Simulation summary

Zr$_{6}$CN$_{5}$ (space group P$\bar{3}$m1) / PET-MAD-S 1.6 (machine-learned potential) / formation energy from the elements: -1.8 eV atom⁻¹
ZnFeTe$_{2}$ (space group P$\bar{4}$m2), ε$_{biax}$ = +3.6% in the (001) plane, all other strains zero / rev-vdW-DF2 / computed electronic band gap: 0.0 eV
InScN2 (space group P-4m2), +1% biaxial strain in the (001) plane / PBE0 / computed minimum vertical band gap: 3.696 eV
Mo2SSe2Te (space group P3m1), -0.75% uniaxial strain along [0001] / PBE+D3(BJ) / computed electronic band gap: 0.4 eV
Cd$_{2}$MgS$_{2}$Se (space group P3m1) / GGA-PBE / density ρ: 4.121 g/cm^3 / mean nearest-neighbour (NN) spacing: 2.536 Å / cell length a: 4.213 Å / unit-cell edge length c: 10.28 Å / avg. NN distance at the Cd site (4 neighbors): 2.590 Å
MoW$_{2}$S$_{3}$Se$_{3}$, two-dimensional structure, uniaxial ΔL/L$_{0}$ = +1.2% along the in-plane direction orthogonal to a shortest lattice vector / HSE06@PBE (remark: doubtful) / ionisation energy: 5.5 eV
MoTi$_{3}$Se$_{8}$ (space group P$\bar{6}$m2) / GFN1-xTB (tight binding) (remark: doubtful: it relaxed to a cell whose proportions differ from the given one's by over 8%) / lowest Γ-point phonon frequency excluding acoustic modes (imaginary reported as negative): -33.58 cm⁻¹
AlIn$_{6}$PAs$_{6}$ (space group Cm), (010) biaxial strain, ε = +1% / r²SCAN / energy relative to the unstrained structure: 2.081 meV atom⁻¹ / mean in-plane stress σ$_{∥}$ (positive = tensile): 1.225 GPa
Ta$_{3}$Al$_{3}$As$_{8}$ (space group P$\bar{6}$) / GGA-PBEsol / formation energy from the elements: 0.1 eV atom⁻¹
Ti$_{4}$HfC$_{2}$N$_{3}$ (space group R3m), (0001) biaxial strain, ε = +1% / r²SCAN / (0001) out-of-plane strain: -0.521 %
3R-molybdenum(IV) telluride / HSE06@PBE / computed electronic band gap: 1.1 eV; vs measured: MoTe2 (2H, P63/mmc): band gap = 1.0 eV
AgRbO (space group I4/mmm), (100) biaxial strain, ε = -1.5% / PBE0@PBE / computed minimum vertical band gap: 3.687 eV